{"compound": "La3Mo2O10", "space_group": "P1", "method": "r2SCAN+U", "thermal-conductivity-weighted median phonon mean free path Λ50 at 300 K (Boltzmann transport, r2SCAN with Hubbard U) [nm]": 18.8, "four-phonon contribution to the total scattering rate of heat-carrying phonons at 300 K (BTE, r2SCAN+U) [%]": 5.0, "normalised phonon thermal conductivity κph/κph,bulk at grain size d = 50 nm and T = 300 K (r2SCAN+U) [%]": 72.6}
{"compound": "calcium nickel palladium oxide CaNiPd₃O₈", "space_group": "No. 166", "method": "r2SCAN with the gap of HSE06, with independent particles", "k (film, λ = 193 nm)": 1.70, "index of refraction of the film at 193 nm": 1.97, "layer thickness d (OD = 3, λ = 193 nm) [nm]": 62}
{"compound": "B2 MnZn", "method": "r²SCAN", "modulus of rigidity (G) [GPa]": 37, "Young modulus [GPa]": 99}
{"compound": "Fe₃Co₂ intermetallic", "space_group": "No. 166", "method": "r²SCAN", "density [g/cm3]": 8.27, "decomposition energy (negative if stable) [meV/atom]": 33, "energy of cohesion [eV atom⁻¹]": 4.85, "total DOS at the Fermi energy [per eV per atom]": 0.42}
{"compound": "Zr₈C₃O₂", "space_group": "No. 12", "method": "linear response in r2SCAN", "λe-ph": 0.52}
{"compound": "Ni₃GeH", "space_group": "No. 221", "method": "r2SCAN+rVV10", "plasma frequency for light polarized along a [eV]": 4.70, "ωp,b [eV]": 4.70, "c-axis plasma frequency [eV]": 4.70, "largest plasma energy ħω_p along any direction [eV]": 4.70}
{"compound": "ordered ZnSe₀.₂S₀.₈", "space_group": "No. 82", "method": "r2SCAN with independent particles and HSE06's gap", "Abbe number (νd)": 18.4, "spread of the absorption onset energy E_onset between polarisations [eV]": 0.01, "ion-clamped dielectric constant within the independent-particle approximation (IPA)": 5.39, "theoretical maximum solar cell efficiency for a film 500 nm thick [%]": 2.3, "linear absorption coefficient at a wavelength of 589 nm [per μm]": 0.00}
{"compound": "tetradymite-type Hf2PTe2", "space_group": "R-3m", "method": "r2SCAN+rVV10", "calculated electronic band gap [eV]": 0.00}
{"compound": "Be₂GeSiN₄", "space_group": "No. 82", "method": "r2SCAN+rVV10", "bulk modulus [GPa]": 226}
{"compound": "WC-type hafnium monosulfide", "space_group": "No. 187", "method": "GGA-PBEsol", "formation energy from the elements [eV atom⁻¹]": -1.65}
{"compound": "MgRhP", "space_group": "P-62m", "system": "(20-21) surface", "method": "r²SCAN", "WF [eV]": 4.25}
{"compound": "OsSbTe(111̄) surface", "space_group": "No. 14", "method": "r2SCAN+rVV10", "E_surf [J/m2]": 1.45}
{"compound": "CaAsP₂", "space_group": "No. 2", "method": "r²SCAN", "lattice thermal conductivity along the a axis at 300 K from the Boltzmann transport equation with r2SCAN [W/m·K]": 4.94, "lattice contribution to the thermal conductivity along b at 300 K (Boltzmann transport, r2SCAN meta-GGA) [W/m·K]": 3.05, "c-axis κ_lat at 300 K from first-principles Boltzmann transport (r²SCAN) [W/m·K]": 4.59, "cutoff MFP giving half of the total lattice thermal conductivity at 300 K by the BTE with the r2SCAN meta-GGA [nm]": 29.1, "isotopically pure average lattice thermal conductivity at 300 K (r2SCAN, BTE) [W/m·K]": 4.12, "proportion of heat-carrying phonon scattering due to four-phonon interactions in an r2SCAN BTE calculation at 300 K [%]": 6.8}
{"compound": "27R-SiC", "space_group": "R3m", "method": "a photodiode's simulation (drift-diffusion, with HSE06's gap and AMSET on r2SCAN's bands)", "photodiode f_3dB [GHz]": 22.46, "bandwidth-efficiency product (BEP) [GHz]": 22.46, "photocurrent density at saturation [A/cm²]": 1435.52, "quantum efficiency η at λ = 193 nm [%]": 100}
{"compound": "huttonite (thorium(IV) silicate)", "method": "the Bethe-Salpeter equation (on r2SCAN's bands)", "BSE binding energy of the lowest singlet exciton [eV]": 1.040, "E(S1) − E(T1) [meV]": 31.7, "first bright exciton's oscillator strength in its most strongly absorbed polarisation [per nm³]": 0.707, "first bright exciton's total oscillator strength [per nm³]": 0.24, "offset above S1 of the lowest singlet exciton that is not optically dark [meV]": 0.000, "E(first bright exciton) − E(S1) [meV]": 0.000}
{"compound": "BaPuO3", "space_group": "Pnma", "method": "r²SCAN", "formation energy from the elements [eV atom⁻¹]": -3.34, "experiment": "formation enthalpy = -1661 kJ/mol (a second-law value, by Knudsen-cell mass spectrometry)"}
{"compound": "magnesium zirconium iodide MgZrI₆", "space_group": "No. 163", "method": "r2SCAN+rVV10", "modulus of rigidity (G) [GPa]": 9, "Young modulus [GPa]": 23}
{"compound": "lead vanadium oxide PbVO₃", "space_group": "No. 99", "method": "r2SCAN+U", "remark": "without LO-TO splitting", "maximum zone-center phonon frequency (no LO-TO splitting) [cm⁻¹]": 890, "experiment": "highest zone-centre phonon = 874 cm⁻¹ (single crystal, polarized Raman at room temperature)"}
{"compound": "β-AgVO3", "space_group": "Cm", "method": "r2SCAN+rVV10 with independent particles and HSE06's gap, where absorption reaches 1 per μm", "remark": "by direct transitions alone, 0.16 eV above the indirect gap", "photon energy at α = 1 × 10⁴ cm⁻¹ [eV]": 2.90}
{"compound": "strontium neodymium oxide Sr₃Nd₄O₉", "space_group": "No. 9", "method": "r2SCAN+rVV10", "density [g/cm3]": 6.68, "decomposition energy (negative if stable) [meV/atom]": 26}
{"compound": "Cu₂ZnGeTe₃S", "space_group": "No. 8", "system": "temperature: 300", "method": "Boltzmann equation in the hybrid HSE06", "orientationally averaged κph at T = 300 K from the BTE with HSE06 force constants [W/m·K]": 5.49, "phonon thermal conductivity κph in the direction where it is lowest, from the Boltzmann equation with HSE06 at 300 K [W/m·K]": 4.79, "ratio of κL along the most conductive direction to that along the least conductive at 300 K (Boltzmann transport, HSE06)": 1.24, "mode-averaged relative phonon linewidth ⟨Γ/ω⟩ (HSE06 + BTE, 300 K) [%]": 1.72, "coherence fraction κC/κL at 300 K (HSE06, BTE) [%]": 1.43}
{"compound": "cesium tin telluride CsSn₆Te₈", "space_group": "No. 147", "system": "(022̄1) surface plane", "method": "r2SCAN+rVV10", "remark": "perhaps lowered by a distortion", "E_surf [J/m2]": 0.31}
{"compound": "Sc₄GeTe₃", "space_group": "No. 139", "method": "the Boltzmann equation for a metal (r2SCAN, scaled by Ziman's formula, with PBEsol's spin-orbit correction)", "phonon-limited resistivity at 77 K from the Ziman formula (r2SCAN, including any spin-orbit correction) [μΩ-cm]": 5.14}
{"compound": "Zr3WN6", "space_group": "Iba2", "method": "r²SCAN", "V/N [Å³/atom]": 12.7}
{"compound": "Hf₄C₂N", "space_group": "No. 12", "method": "r²SCAN", "magnetic moment [μ_B/atom]": 0.00}
{"compound": "BaPtZn₃ intermetallic", "space_group": "No. 74", "method": "r²SCAN", "bulk modulus [GPa]": 63}
{"compound": "niobium molybdenum telluride NbMoTe₄", "space_group": "No. 187", "method": "r2SCAN+rVV10", "density [g/cm3]": 7.19, "decomposition energy (negative if stable) [meV/atom]": 19, "energy of cohesion [eV atom⁻¹]": 4.17, "total DOS at the Fermi energy [per eV per atom]": 0.13}
{"compound": "Sr₃Ag₄Ga₄ intermetallic", "space_group": "No. 71", "system": "(105) surface plane", "method": "r²SCAN", "WF [eV]": 3.20}
{"compound": "bismuth neptunium oxide Bi₆NpO₁₂", "space_group": "No. 148", "system": "temperature: 300, grain: 50", "method": "Boltzmann equation in PET-OMat, on a structure that the potential relaxed and DFT didn't", "remark": "without scattering by spins", "lattice thermal conductivity κb at 300 K from BTE calculations with an ML potential [W/m·K]": 1.21, "κL along c at 300 K (MLIP-BTE) [W/m·K]": 1.66, "orientationally averaged lattice thermal conductivity κ_lat with grain-boundary scattering (d = 50 nm, T = 300 K, ML potential, BTE) [W/m·K]": 1.15}
{"compound": "chalcopyrite LiInTe2", "space_group": "I-42d", "method": "r2SCAN with independent particles and HSE06's gap, where absorption reaches 1 per μm", "photon energy at α = 1 × 10⁴ cm⁻¹ [eV]": 2.36}
{"compound": "ZnAl₂GeN₄", "space_group": "No. 121", "method": "Boltzmann equation in r2SCAN", "proportion of κL due to wave-like phonon tunnelling at 300 K (Boltzmann equation, r2SCAN) [%]": 0.23, "maximum-to-minimum directional phonon thermal conductivity ratio at 300 K from the r²SCAN functional": 1.11, "lattice thermal conductivity along the least conductive direction at 300 K (r2SCAN) [W/m·K]": 73.65, "mean relative phonon linewidth at 300 K (r2SCAN) [%]": 0.4, "average κL at 300 K (BTE, r2SCAN) [W/m·K]": 79.28}
{"compound": "potassium holmium oxide KHoO₂", "space_group": "No. 166", "method": "r2SCAN+rVV10", "remark": "4f levels left out", "calculated electronic band gap [eV]": 4.51}